Simulation summary

Formula, Symmetry, System, Theory, Remark, Result, experiment
InAlO3, R3c, "Sn substituting for Al, 1 in 8", r2SCAN+rVV10, -, computed widest gap near the Fermi level 2.736 eV; computed gap between filled and empty levels 0.000 eV, -
kyanite (Al2SiO5), P-1, "Sb substituting for Al (site 4 of 4), 1 in 8", DFT-HSE06, -, computed widest gap near the Fermi level 4.332 eV; computed gap between filled and empty levels 4.332 eV, "undoped Al2SiO5 (kyanite, P-1): band gap 9.4 eV (300 K, normal-incidence specular reflectance)"
Y₂ScN₃, Cmc2₁, -, DFT-HSE06, -, computed widest gap near the Fermi level 1.908 eV; computed gap between filled and empty levels 1.908 eV, -
Li2CrF6, P42/mnm, "Pd substituting for Li, 1 in 8", r2SCAN+rVV10, -, computed widest gap near the Fermi level 1.126 eV; computed gap between filled and empty levels 0.000 eV, -
TaO₂F, Ima2, "point defect W_Ta, 1 out of 8", LDA+U, doubtful, computed widest gap near the Fermi level 1.925 eV, "undoped TaO2F (perovskite-type with empty A site, Pm-3m): band gap 4.1 eV (powder, diffuse reflectance)"
Ba₃SrNb₂O₉, P3̄m1, "point defect Na_Ba (12-fold site), 1 out of 9", HSEsol, -, computed widest gap near the Fermi level 3.892 eV; computed gap between filled and empty levels 0.046 eV; net spin moment of the cell 1 μB; largest spin moment on one atom 0.164 μB, -
ordered In₀.₂₅Al₀.₇₅Sb, I4̄2m, "neutral point defect In_Al (site 2 of 2), cell size N_atoms = 32", DFT-HSE06, -, computed widest gap near the Fermi level 1.505 eV; computed gap between filled and empty levels 1.505 eV, -
Cd₂HgZn₃S₆, Pm, -, DFT-HSE06, -, computed widest gap near the Fermi level 2.008 eV; computed gap between filled and empty levels 2.008 eV, -
H₄CoO₂Br₂, C2/m, "neutral point defect Oᵢ, cell size N_atoms = 27", DFT-r2SCAN, doubtful, computed widest gap near the Fermi level 1.398 eV, -
Ga3PAsSb, Cm, "Bi substituting for Sb (site 2 of 2), 12.5% Bi", r2SCANh, "doubtful: the step to a band edge, which was taken from another method's bands, may not hold here", computed widest gap near the Fermi level 0.390 eV; computed gap between filled and empty levels 0.390 eV, -
spinel Mg₂GeO₄, -, -, DFT-HSE06, -, computed widest gap near the Fermi level 5.226 eV; computed gap between filled and empty levels 5.226 eV, "Mg2GeO4 (spinel, Fd-3m): optical gap 5.1 eV (film, spectroscopic ellipsometry)"
SnGeO₃, P2₁/c, "point defect Si_Ge, 1 out of 8", DFT (LDA), -, computed widest gap near the Fermi level 1.782 eV; computed gap between filled and empty levels 1.782 eV, -
Cu₂CdSiS₄, I4̄2m, "point defect Hg_Cd, 1 out of 5", DD-r2SCANH, -, computed widest gap near the Fermi level 2.275 eV; computed gap between filled and empty levels 2.275 eV, "undoped Cu2CdSiS4 (wurtz-stannite, Pmn21): band gap 2.45 eV (300 K, indirect)"
CaMgVO₄F, C2/c, "point defect Sr_Ca, 1 out of 4", M05, -, computed widest gap near the Fermi level 6.462 eV; computed gap between filled and empty levels 6.462 eV, -
Na₂CdSiSe₄, I4̄, "point defect Bi_Si, 1 out of 4", HSE12s, -, computed widest gap near the Fermi level 1.397 eV; computed gap between filled and empty levels 0.588 eV; net spin moment of the cell 1 μB; largest spin moment on one atom 0.140 μB, -
Zn₄SnGeO₈, C2/m, "neutral point defect Ge_Zn (4-fold site), cell size N_atoms = 28", DFT-HSE06, -, computed widest gap near the Fermi level 0.917 eV; computed gap between filled and empty levels 0.872 eV, -